{"compound": "Ti3TeS2Se3", "system": "ultrathin sheet", "method": "PBE", "remark": "doubtful", "work function φ [eV]": 5.18}
{"compound": "epsilon-FeSi-type nickel monosilicide", "system": "(001) surface, 4.5 Å thick", "method": "PBEsol", "work function φ [eV]": 4.71, "expt.": "NiSi (Pnma): work function = 4.82 eV"}
{"compound": "orthorhombic HfZr2N3", "space_group": "Immm", "system": "(001) surface, 14.6 Å thick", "method": "PBE", "work function φ [eV]": 2.92}
{"compound": "CaLaCd2", "system": "slab cut parallel to the (110) plane, approximately 11 Å thick, with Y on the outermost Ca sites", "method": "rVV10", "work function φ [eV]": 3.63}
{"compound": "orthorhombic Fe2CoAg", "space_group": "Pmmm", "system": "(110) surface, 8.6 Å thick", "method": "PBE", "work function φ [eV]": 4.67}
{"compound": "TaWMo2S8", "space_group": "Cm", "system": "sheet, 1 layer", "method": "r2SCAN+rVV10", "work function φ [eV]": 5.92}
{"compound": "rhombohedral graphite (carbon)", "space_group": "R-3m", "system": "ultrathin sheet, number of layers: 3", "method": "HSE06", "remark": "doubtful", "work function φ [eV]": 4.34, "expt.": "C (monolayer graphene, P63/mmc): work function = 4.62 eV (monolayer, photoemission low kinetic energy cutoff)"}
{"compound": "HfZrCN", "space_group": "R3m", "system": "(11-20) surface, 8.2 Å film", "method": "r2SCAN", "work function φ [eV]": 3.05}